Calculated properties

crystal	space group	system	observed	theory	result
Sr₂In₂Bi₂As	#12	antimony on the bismuth site (Sb_Bi), 1-in-8 replacement	-	r2SCAN	lattice constant a 12.95 Å; lattice constant b 4.305 Å; lattice constant c 8.591 Å; mean distance from the doped site to its 7 nearest neighbours 3.357 Å; change in volume per atom -0.628 %
Mg₃MoO₆	#148	-	-	r2SCAN	lattice constant a 8.607 Å; lattice constant c 10.12 Å
Hf₄Co₇Ge₆	#229	arsenic on the cobalt site (As_Co) (6-fold site), 1-in-14 replacement	-	r2SCAN	lattice constant a 7.924 Å; mean distance from the doped site to its 6 nearest neighbours 2.625 Å; change in volume per atom 5.668 %
Zr3C2Sn	P63/mmc	-	a = 3.358, c = 19.876 Å (polycrystal)	r2SCAN	lattice constant a 3.370 Å; lattice constant c 20.04 Å